Simulation summary

cubic hafnium disulfide (#227), ε_biax = +1% in the (111) plane by GGA-PBE -> cell parameter a 10.43 angstrom, density 5.675 g/cm3, mean nearest-neighbour distance 2.558 angstrom, smallest first-neighbour distance of sulfur 2.556 angstrom, maximum distance from S to its first-shell neighbors 2.565 angstrom, strain perpendicular to the (111) plane -0.395 %; vs measured: unstrained HfS2 (P-3m1): density = 6.03 g/cm³
rhombohedral CrAuO2 (#166), under 10 GPa pressure by GGA-PBEsol -> cell parameter a 2.921 angstrom, cell length c 18.16 angstrom, density 10.43 g/cm3, mean nearest-neighbour distance 1.974 angstrom
trigonal ZrTi2N3 (#164) by GGA-PBEsol -> cell parameter a 3.063 angstrom, cell length c 7.491 angstrom, density 6.248 g/cm3, mean nearest-neighbour distance 2.146 angstrom, smallest first-neighbour distance of nitrogen 2.126 angstrom, maximum distance from N to its first-shell neighbors 2.241 angstrom
cubic rubidium hexaiodoplatinate by r²SCAN -> cell parameter a 11.38 angstrom, density 5.089 g/cm3, mean nearest-neighbour distance 2.989 angstrom, smallest first-neighbour distance of rubidium 4.024 angstrom, maximum distance from Rb to its first-shell neighbors 4.024 angstrom; vs measured: a = 11.217 Å (diffraction)
trigonal CdHgZnTe3 (#156), ε_biax = -1.2% in the (0001) plane by GGA-PBEsol -> cell parameter a 4.440 angstrom, cell length c 11.13 angstrom, density 6.654 g/cm3, mean nearest-neighbour distance 2.709 angstrom, smallest first-neighbour distance of zinc 2.624 angstrom, maximum distance from Zn to its first-shell neighbors 2.682 angstrom
monoclinic titanium orthosilicate (#3) by GGA-PBE -> cell parameter a 5.504 angstrom, unit-cell parameter b 5.970 angstrom, cell length c 9.289 angstrom, density 2.285 g/cm3, mean nearest-neighbour distance 1.681 angstrom, conventional unit cell angle β 91.27 degrees
monoclinic CoPt3GeSi3 (#6) by GGA-PBE -> cell parameter a 5.504 angstrom, unit-cell parameter b 3.566 angstrom, cell length c 6.009 angstrom, density 11.28 g/cm3, mean nearest-neighbour distance 2.403 angstrom, conventional unit cell angle β 90.71 degrees
monoclinic Ge3C (#12), ε_biax = +2% in the (010) plane by r²SCAN -> cell parameter a 7.466 angstrom, unit-cell parameter b 7.291 angstrom, cell length c 6.261 angstrom, density 5.493 g/cm3, mean nearest-neighbour distance 1.958 angstrom, smallest first-neighbour distance of germanium 2.049 angstrom